Calculated properties

1. MnSbO3 (C2/c), spins ferromagnetic: PBEsol+U largest spin moment on one atom 4.102 μB
2. zinc-blende SiC: MEAM (force field) volume 10.4 Å³ per atom [experiment: volume 10.35 Å³/atom (diffraction)]